Simulation summary

aluminum selenide (Cc, no. 9) by AM05 -> calculated band gap 1.90 eV [experiment: band gap 3.1 eV]
Ga1 In1 P3 Sc1 (P6₃mc, no. 186), at the lattice parameters of InGaAlP₃ by DFT (r2SCAN) -> calculated band gap 1.16 eV
CaIrO3-type magnesium metasilicate, -1% axial strain in the [010] direction by r2SCAN+D4 -> lowest zone-center optical phonon frequency (negative if imaginary) 220.3 cm^-1, average electronic part of the relative permittivity 3.175, long-wavelength refractive index n∞ averaged over polarisation directions 1.782 [experiment: unstrained MgSiO3 (Pbca): electronic permittivity 2.66 (along c, 60 K, polarised infrared reflectance); unstrained MgSiO3 (clinoenstatite): refractive index 1.66 (at 589 nm, single value)]
TiNbGa2 (P4/mmm) by DFT (r2SCAN) -> volume per atom 15.8 Å³/atom
ZnN6 (P21/c), -1.5% uniaxial strain along [010] by r2SCAN+D3(BJ) -> lowest zone-center optical phonon frequency (negative if imaginary) 35.00 cm^-1
ordered Cd₀.₆Hg₀.₄Se₀.₂Te₀.₈ (R3m, no. 160), (101̄0) biaxial strain, ε = -2.4% by Stillinger-Weber (force field) -> elastic strain energy 9.141 meV per atom, direction-averaged in-plane stress σip (positive for tension) -1.891 GPa
Be3 Hg1 Te6 Zn2 (P3m1, no. 156) by hybrid DFT (HSE06) -> formation energy from the elements -0.43 eV atom⁻¹
Hf1 Mo2 Pt1 S8 (C2/m, no. 12) by DFT (r2SCAN) -> formation energy from the elements -0.80 eV atom⁻¹
BeS (R-3m) by HSE06+D3 -> calculated band gap 4.35 eV [experiment: BeS (F-43m): band gap 5.5 eV]
In1 Mg1 Pd1 Ru1 (F4̄3m, no. 216), (111) biaxial strain, ε = -2.4% by DFT-PBEsol -> density of states within about 0.2 eV of the Fermi energy 0.406 states/eV per atom, average band velocity magnitude at EF 5.656 10⁵ m/s, elastic strain energy 17.94 meV per atom, direction-averaged in-plane stress σip (positive for tension) -7.860 GPa
ordered Mg₀.₂₅Zn₀.₇₅S₀.₂₅Te₀.₇₅ (R3m, no. 160) by r2SCAN+D3(BJ)-ATM -> calculated band gap 1.71 eV
Ba1 Ca2 O3 (Immm, no. 71) by MS0 -> calculated band gap 3.20 eV
Cd1 Ga4 Sb4 Se1 (R3m, no. 160) by HISS -> volume per atom 28.4 Å³/atom
SbVO4 (I41/amd) by DFT-PBEsol -> formation energy from the elements -1.92 eV atom⁻¹
WPt2SSe5 (P3m1) by MS0 (remark: doubtful: it includes the strain energy of another functional's geometry) -> formation energy from the elements -0.28 eV atom⁻¹
Cl1 F1 Mg2 O8 Ru2 (Cm, no. 8) by DFT (r2SCAN) -> total magnetic moment per atom 0.14 μ_B/atom
Fe1 La1 O6 Sr2 (Fm3̄m, no. 225) by hybrid DFT (HSE06) (remark: not the ground state; doubtful: two programs disagree under PBEsol) -> lowest zone-center optical phonon frequency (negative if imaginary) -158.2 cm^-1
Cd3 Hg3 S4 Se2 (P3m1, no. 156) by B3PW91 -> calculated band gap 0.88 eV
silicon disulfide (Pnnm, no. 58) by rSCAN -> volume per atom 17.1 Å³/atom [experiment: SiS2 (I-42d): volume 21.34 Å³/atom (diffraction)]
Ca1 Cd4 Zn2 (I4/mmm, no. 139) by N12 -> volume per atom 20.6 Å³/atom
Hf2 Ir1 Pd1 (Fm3̄m, no. 225) by WC (remark: doubtful) -> average band velocity magnitude at EF 4.945 10⁵ m/s
Ge13C (I-4m2) by hybrid DFT (HSE06) -> formation energy from the elements 0.21 eV atom⁻¹
B19′ NiTi, [100], [010] shear strain component = +3.6% by DFT (r2SCAN) -> mean distance to the closest neighbouring atom 2.478 Å, smallest first-neighbour distance of titanium 2.478 Å, maximum distance from Ti to its first-shell neighbors 2.579 Å
Ga2PN (P-4m2) by DFT-PBEsol -> volume per atom 15.4 Å³/atom